DFT results

Formula & Space group & Case & Theory & Remark & Result & lab value \\
\hline
tetragonal BaO2 & - & - & GLLB-SC & - & m_h* (harmonic average over directions) 3.771 m_e & - \\
CoF6Sn & Fm-3m, no. 225 & - & r2SCAN meta-GGA & - & cell volume per atom 16 A^3/atom & CoF6Sn (R-3): volume 13.65 Å³/atom (diffraction) \\
RuAl2B6 & R-3m & R-3m order with 58% unlike pairs & DFT (PBE) & - & E_f 0.0 eV/atom & - \\
Ba4FeNiO8 & Pc, no. 7 & biaxial ε_∥ = +2.25%, (001) plane & HSEsol & - & net magnetization 0.4 μB/atom & - \\
Ge4PbSi4Sn3 & Cm, no. 8 & uniaxial [010] strain of +0.5% & DFT (PBEsol) & - & cell volume per atom 26 A^3/atom & - \\
O7ScSi2Y & C2, no. 5 & biaxial ε_∥ = -0.5%, (001) plane & DFT (PBE) & - & a-axis length 6.716 Å; lattice parameter b 8.732 Å; unit-cell parameter c 4.757 Å; crystal density 3.672 g/cm3; mean nearest-neighbor separation 1.739 Å; shortest Sc nearest-neighbour distance 2.118 Å & - \\
RbAgS & P4/nmm & - & GW (G₀W₀@PBE) & - & theoretical E_gap 1.4 eV & - \\
I3Y & - & nanosheet & DFT (PBE) & - & electron affinity (EA) 3.5 eV & - \\
In3AlSb4 & P3m1 & - & HSE06 hybrid DFT & - & theoretical E_gap 0.6 eV & - \\
AlCu2Ni & R-3m, no. 166 & uniaxial ε_[0001] = +2.25%, ε_⊥ = 0 & EAM (force field) & - & E_strain 3.248 meV atom⁻¹; uniaxial normal stress (compression negative) 3.619 GPa & - \\
InAlGe & P63/mmc & - & DFT (PBE) & doubtful: it relaxed to a cell whose proportions differ from the given one's by over 8% & density of states within about 0.2 eV of the Fermi energy 0.372 states/eV per atom & - \\
CoFeMn2 & Fm-3m, no. 225 & - & MACE-MPA-0 (machine-learned potential) & - & E_f 0.0 eV/atom & - \\
Hf2S3Se & - & sheet, +0.75% uniaxial strain in its plane, at right angles to a shortest lattice vector & DFT (PBE) & without LO-TO splitting & maximum zone-center phonon frequency (no LO-TO splitting) 310 1/cm & - \\
HIn2N & R3m, no. 160 & in the Li2HN lattice & HSE03 & - & theoretical E_gap 0.0 eV & - \\
AuInSb2 & P3m1, no. 156 & - & DFT (PBEsol) & - & density of states within about 0.2 eV of the Fermi energy 0.524 states/eV per atom; average Fermi velocity 6.549 10⁵ m/s & - \\
Ca3S2Se & P-6m2, no. 187 & - & DFT (PBEsol) & - & E_f -2.1 eV/atom & - \\
CuGaS2 & P4/mmm, no. 123 & - & PBE+D3(BJ) & - & a-axis length 3.545 Å; unit-cell parameter c 4.939 Å; crystal density 5.281 g/cm3; mean nearest-neighbor separation 2.469 Å; shortest Cu nearest-neighbour distance 2.469 Å; longest Cu–neighbour distance in the first coordination sphere 2.507 Å & CuGaS2 (gallite, I-42d): density 4.35 g/cm³ (calculated from X-ray cell) \\
Al2CoIr & P4/mmm, no. 123 & - & DFT (PBE) & - & density of states within about 0.2 eV of the Fermi energy 0.286 states/eV per atom; average Fermi velocity 4.380 10⁵ m/s; spin polarisation in the vicinity of the Fermi level 30.20 %; maximum site-projected spin moment 0.348 μB & - \\
Ge2HfO8Zr & P422, no. 89 & - & PET-OMat-S (machine-learned potential) & - & elastic constant C44 53.18 GPa; Poisson's ratio ν_H in the Hill approximation 0.344; polycrystalline P-wave velocity 6.707 km s⁻¹; v_t (polycrystal) 3.268 km s⁻¹; θ_D from elastic constants 499.2 K & - \\
SSb2Te2 & - & nanosheet, biaxial strain ε_∥ = +1.2% & DFT (PBE) & - & m_h* (harmonic average over directions) 1.122 m_e; E_strain 1.128 meV atom⁻¹; avg. in-plane σ_2D (tension > 0) 0.497 N/m & - \\
Cd3S2Te & Cmc21, no. 36 & uniaxial [100] strain of +3.6% & PET-OMAD-S (machine-learned potential) & - & E_strain 4.804 meV atom⁻¹; uniaxial normal stress (compression negative) 1.574 GPa & - \\
I2Mg & P4/mmm, no. 123 & - & PBE+D3(BJ) & - & E_f -0.8 eV/atom & I2Mg (P-3m1): formation enthalpy -364 kJ/mol (298 K) \\
HfO4W & Cmmm, no. 65 & - & r2SCAN meta-GGA & - & density of states within about 0.2 eV of the Fermi energy 0.757 states/eV per atom & - \\
calcite-type BO3V & - & - & PBE+U & - & E_f -2.7 eV/atom & - \\
AuO4Y2 & I4/mmm, no. 139 & - & WC & - & cell volume per atom 13 A^3/atom & - \\
GeNiPt7Si7 & Pm, no. 6 & uniaxial [010] strain of -2.4% & DFT (PBE) & - & a-axis length 8.291 Å; lattice parameter b 3.519 Å; unit-cell parameter c 8.293 Å; crystal density 11.64 g/cm3; mean nearest-neighbor separation 2.414 Å; shortest Si nearest-neighbour distance 2.362 Å & - \\
Ga2B2N3Sb & Pmm2 & - & vdW-DF-C09 & - & density of states within about 0.2 eV of the Fermi energy 0.130 states/eV per atom & - \\
VFe & Pm-3m & - & DFT (PBE) & - & density of states within about 0.2 eV of the Fermi energy 1.253 states/eV per atom; average Fermi velocity 2.924 10⁵ m/s; spin polarisation in the vicinity of the Fermi level 60.38 %; maximum site-projected spin moment 1.142 μB; direction-averaged Drude plasma frequency 5.430 eV; (ρλ)_avg over directions 5.827 10⁻¹⁶ Ω m² & ordered moment 0.91 μB (for Fe, ordered alloy, average Fe moment) \\
Al5Ta3 & Pmmm, no. 47 & biaxial ε_∥ = -1%, (001) plane & DFT (PBE) & - & density of states within about 0.2 eV of the Fermi energy 0.480 states/eV per atom; E_strain 2.415 meV atom⁻¹; mean in-plane stress σ_∥ (positive = tensile) -2.372 GPa & - \\
Pt3Se4Te2 & P-3m1, no. 164 & - & rev-vdW-DF2 & - & a-axis length 3.888 Å; unit-cell parameter c 15.20 Å; crystal density 9.654 g/cm3; mean nearest-neighbor separation 2.596 Å & - \\
MoSi2-type AlAu2 & - & - & MACE-MPA-0 (machine-learned potential) & - & cell volume per atom 17 A^3/atom & - \\
GeTi2SnS6 & P4/mmm & - & PET-OMAD-S (machine-learned potential) & - & lowest zone-center optical phonon frequency (negative if imaginary) -189.7 1/cm & - \\